DFT results

We ran GGA-PBEsol on 4H-SiC in P63mc (+0.8% biaxial strain in the (0001) plane) and found that its energy difference ΔE with respect to the unstrained lattice is 2.287 meV/atom and its average in-plane stress (σ_xx + σ_yy)/2 (tensile > 0) is 4.640 GPa.

We ran GGA-PBE on TaNbO5 in Pm (at 12 GPa) and found that its cell volume per atom is 12.3 Å^3/atom.

When hexagonal WSi2 in P6222 (+2.25% biaxial strain in the (10-10) plane) is calculated with SCAN, the calculated electronic band gap is 0.23 eV. As measured, WSi2 (hexagonal, P6222) has a band gap of 0.4 eV (film, thermal gap from intrinsic region above 800 K, metastable phase, sheet resistivity vs temperature).

When Ba2HfNbO6 in P4/mmm is calculated with GGA-PBE, the density of states at the Fermi energy is 0.242 states/eV per atom, the modulus of rigidity (Hill average) is 95.49 GPa, the VRH-averaged elastic modulus E is 239.1 GPa, the second-order elastic constant C11 is 310.8 GPa, the second-order elastic constant C12 is 86.38 GPa and the second-order elastic constant C13 is 89.19 GPa.

We ran GGA-PBE on a two-dimensional crystal of VSnS4 (uniaxial strain ε_yy = +2%, y in-plane and ⊥ shortest lattice vector) and found that its electronic density of states near the Fermi level (within about 0.2 eV) is 0.439 states/eV per atom, its spin polarization around the Fermi energy is 59.61 % and its max. atomic spin moment m_s is 0.728 μB.

When a two-dimensional crystal of TiSnS2Se2 is calculated with r²SCAN, the mean NN distance is 2.517 angstrom, the z_max − z_min of the atomic positions is 3.109 angstrom, the a-axis lattice constant is 3.617 angstrom, the length of lattice vector b is 6.407 angstrom and the ⟨d⟩ from the Ti site to its 6 NNs is 2.528 angstrom.

When high quartz (silicon(IV) oxide) ((0001) plane strained biaxially by -1.5%) is calculated with GGA-PBEsol, the strain perpendicular to the (0001) plane is 1.768 %.

We ran PET-OMat-S (machine-learned potential) on SrCu2O2 in I4_1/amd ((110)-plane biaxial strain: +2%, cell clamped out of plane) and found that its energy difference ΔE with respect to the unstrained lattice is 7.360 meV/atom and its average in-plane stress (σ_xx + σ_yy)/2 (tensile > 0) is 3.652 GPa.

We ran HSE06@PBE on ZrSiC2 in P3m1 ((0001)-plane biaxial strain: +1.6%, cell clamped out of plane) and found that its calculated electronic band gap is 1.68 eV.

We ran GGA-PBEsol on Nd2NiSi3 in P-6m2 and found that its a-axis lattice constant is 3.997 angstrom, its c-axis lattice parameter is 8.218 angstrom, its crystallographic density D_x is 6.302 g/cm³ and its mean NN distance is 2.556 angstrom.

When InAlSb2 in P3m1 (-0.5% biaxial strain in the (0001) plane) is calculated with LDA, the electron band mass is 0.03 m0.

We ran GGA-PBEsol on a sheet of NbS2 (+1.5% biaxial strain in its plane) and found that its mean NN distance is 2.470 angstrom, its z_max − z_min of the atomic positions is 3.039 angstrom, its distance from niobium to the closest atom in its first coordination shell is 2.470 angstrom and its longest Nb bond length in the first coordination shell is 2.470 angstrom.

We ran GGA-PBE on MgZnO2 in P3m1 (+3.6% biaxial strain in the (0001) plane, other dimensions held) and found that its energy difference ΔE with respect to the unstrained lattice is 26.10 meV/atom and its average in-plane stress (σ_xx + σ_yy)/2 (tensile > 0) is 8.970 GPa.

We ran WC on InAlPAs in R3m ((0001) plane strained biaxially by +1%) and found that its calculated electronic band gap is 0.69 eV.

We ran GGA-PBEsol on B1 silver monochloride ((111)-plane biaxial strain: +2.4%, cell clamped out of plane) and found that its mean NN distance is 2.766 angstrom, its distance from silver to the closest atom in its first coordination shell is 2.766 angstrom and its longest Ag bond length in the first coordination shell is 2.766 angstrom.

When MoPt2Si3 in Pmc2_1 is calculated with LDA, the cell volume per atom is 14.4 Å^3/atom. Experimentally, it has a volume of 14.57 Å³/atom (293 K, diffraction).